Calculated properties

| Compound | Space group | System | Functional | Result | measured |
|---|---|---|---|---|---|
| orthorhombic In₃Al₄As₆Sb | Imm2 | at the lattice parameters of Ga₃Al₄As₆Sb | hybrid DFT (HSE06) | avg. NN distance rNN 2.459 Å; avg. NN distance at the In site (4 neighbors) 2.570 Å | - |
| triclinic ordered Zr₀.₅Ti₁.₅B | P1̄ | (100) biaxial strain, ε = +1.5% | hybrid DFT (HSE06) | near-Fermi-level density of states (DOS, window half-width ≈ 0.4 eV) 0.453 states/eV per atom; E_strained − E_unstrained 6.955 meV per atom; direction-averaged in-plane stress σip (positive for tension) 5.159 GPa | - |
| trigonal intermetallic CoNi₃Cu₂ | P3̄m1 | - | hybrid DFT (HSE06) | computed energy band gap 0.0 eV | - |
| orthorhombic Nb₆Al₂C (niobium aluminum carbide) | Immm | at the lattice parameters of V₆Al₂C | DFT (r2SCAN) | computed energy band gap 0.0 eV | - |
| orthorhombic intermetallic HfIrAu | Cmcm | - | DFT (r2SCAN) | Debye temperature derived from elastic moduli 240.0 K | - |
| 2H-molybdenum(IV) telluride | - | +4.5% [11̄00]/[0001] shear strain | r2SCAN0 | computed energy band gap 1.9 eV | unstrained MoTe2 (2H, P63/mmc): band gap = 0.88 eV (300 K, infrared measurement at ambient conditions) |
| hexagonal intermetallic FeCoIn | P6₃/mmc | - | MACE-MPA-0 (machine-learned potential) | minimum optical phonon frequency ω_min at the Γ point (imaginary modes negative) -105.3 1/cm | - |
| monoclinic CuAgGeS₃ | Cm | under biaxial strain of -2.25% in the (001) plane, other dimensions fixed | DFT (PBEsol) | computed energy band gap 0.0 eV | - |
| monoclinic Fe₅Ni₄Si₃ (iron nickel silicide) | C2/m | - | DFT (r2SCAN) | near-Fermi-level density of states (DOS, window half-width ≈ 0.4 eV) 0.641 states/eV per atom; spin polarization ratio near the Fermi energy -36.43 %; largest local spin magnetic moment μ_spin 2.659 Bohr magnetons | - |
| hexagonal intermetallic CaPt₅ | P6/mmm | - | PET-OMat-S (machine-learned potential) | average volume per atom 19 Å^3/atom | - |
| C10H16N2O2 | P-1 | at 1 GPa | G0W0+BSE | binding energy of the lowest zero-momentum exciton 1.276 eV; energy of the first bright exciton 3.890 eV; n_BSE(589 nm) 1.781 | - |
| rhombohedral NiO (nickel monoxide) | R3̄m | uniaxially strained by +1.5% along [11̄00] | DFT (r2SCAN) | average volume per atom 9 Å^3/atom | unstrained NiO (Fm-3m): volume = 9.08 Å³/atom (diffraction) |
| Cd2HgSe3 | Imm2 | - | evGW0@r2SCAN | computed direct gap Eg,dir 0.834 eV | - |
| KS | Fm-3m | - | PET-OMat-S (machine-learned potential) | average volume per atom 34 Å^3/atom | - |
| orthorhombic intermetallic IrCo₆Ag₅ | Cmmm | - | DFT (PBEsol) | near-Fermi-level density of states (DOS, window half-width ≈ 0.4 eV) 1.260 states/eV per atom; spin polarization ratio near the Fermi energy -71.17 %; largest local spin magnetic moment μ_spin 1.769 Bohr magnetons | - |
| tetragonal MgAl₂GeN₄ | I4̄2m | - | PET-MAD-S 1.6 (machine-learned potential) | minimum optical phonon frequency ω_min at the Γ point (imaginary modes negative) 292.2 1/cm | - |
| tetragonal intermetallic CaIr₂Ga₂ | P4/mbm | - | DFT (PBEsol) | formation energy from the elements -0.5 eV/atom | - |
| tetragonal intermetallic Pt₄CoAl₅ | P4/mmm | - | DFT (PBEsol) | near-Fermi-level density of states (DOS, window half-width ≈ 0.2 eV) 0.381 states/eV per atom; spin polarization ratio near the Fermi energy 1.83 %; largest local spin magnetic moment μ_spin 0.688 Bohr magnetons | - |
| tetragonal Cs₂CrClBr₅ | I4mm | (001) biaxial strain, ε = +1.2% | SOGGA | near-Fermi-level density of states (DOS, window half-width ≈ 0.2 eV) 1.065 states/eV per atom; spin polarization ratio near the Fermi energy 73.88 %; largest local spin magnetic moment μ_spin 2.247 Bohr magnetons; E_strained − E_unstrained 0.427 meV per atom; direction-averaged in-plane stress σip (positive for tension) 0.126 GPa | - |
| hexagonal TiPdGe (titanium palladium germanide) | P6̄2m | uniaxially strained by +1.6% along [0001] | DFT (r2SCAN) | lattice parameter along the a axis 6.556 Å; lattice parameter c 3.775 Å; mass per unit volume 8.044 g/cm3; avg. NN distance rNN 2.558 Å; shortest Ti–X distance (X in the first shell) 2.713 Å; distance from Ti to its farthest first-shell neighbor 3.033 Å | unstrained TiPdGe (P-62m): a = 6.603, c = 3.7 Å (X-ray diffraction) |
| orthorhombic ordered AlP₀.₄As₀.₂Sb₀.₄ | Imm2 | at a pressure of 6 GPa | hybrid DFT (HSE06) | lattice parameter along the a axis 3.994 Å; unit-cell edge length b 3.995 Å; lattice parameter c 28.25 Å; mass per unit volume 3.796 g/cm3; avg. NN distance rNN 2.410 Å; shortest Sb–X distance (X in the first shell) 2.555 Å | - |
| tetragonal intermetallic Hf₄Ru₅In | P4/mmm | - | hybrid DFT (HSE06) | formation energy from the elements -0.9 eV/atom | - |
| triclinic C₉H₈BrNO | P1̄ | - | MACE-MPA-0+D3(BJ) (machine-learned potential) | formation energy from the elements -0.2 eV/atom | - |
| tetragonal intermetallic W₂NbAl₅ | I4/mmm | at the lattice parameters of Ti₂NbAl₅ | DFT (r2SCAN) | near-Fermi-level density of states (DOS, window half-width ≈ 0.2 eV) 0.535 states/eV per atom; VRH shear modulus G 65.76 GPa; Hill-averaged Young's modulus 172.4 GPa; second-order elastic constant C11 195.0 GPa; second-order elastic constant C12 166.4 GPa; second-order elastic constant C13 101.6 GPa | - |
| orthorhombic intermetallic Mn₃FeHg₂Al₂ | Fmmm | - | DFT (PBEsol) | near-Fermi-level density of states (DOS, window half-width ≈ 0.2 eV) 0.590 states/eV per atom; spin polarization ratio near the Fermi energy -29.14 %; VRH shear modulus G 64.44 GPa; Hill-averaged Young's modulus 165.1 GPa; largest local spin magnetic moment μ_spin 2.927 Bohr magnetons; VRH Poisson's ratio 0.281 | - |
| gray As | R-3m | +2.4% biaxial strain in the (0001) plane | r2SCAN+D3(BJ) | average volume per atom 22 Å^3/atom | unstrained As (R-3m): volume = 21.53 Å³/atom (diffraction) |
| HfTaGaC | P-3m1 | - | DFT (PBEsol) | average volume per atom 15 Å^3/atom | - |
| tetragonal KAlSe₂ (potassium aluminum selenide) | I4/mcm | - | B3LYP | absorption edge at α = 10 μm⁻¹ 5.075 eV; R(589 nm) 13.73 %; refractive index at 589 nm 2.177; optical constant k at λ = 589 nm 0.000; refractive index at 193 nm 3.242; optical constant k at λ = 193 nm 1.592 | - |
| tetragonal ZrSnO₄ (zirconium tin oxide) | I4₁md | - | rigid-ion Morse (force field) | average volume per atom 12 Å^3/atom | - |
| rhombohedral ordered Ge₀.₅Sn₀.₅Pb₃C₃ | R3m | - | DFT (r2SCAN) | computed energy band gap 0.0 eV | - |
| trigonal V₂Pt₃S₃Se₇ | P3m1 | - | r2SCAN+D3(BJ) | computed energy band gap 0.0 eV | - |
| FeCuSi | Cmcm | at 4 GPa | HISS | computed energy band gap 0.0 eV | - |